Ce2SiO4Se (Pbcm): calculated and measured properties

Density: measured: 6.01 g/cm³ (orthorhombic, single crystal, 153 K, X-ray) | calculated: r2SCAN+U 5.9 g/cm³
Volume: measured: 15.59 Å³/atom (153 K, diffraction) | calculated: r2SCAN+U 15.87 Å³/atom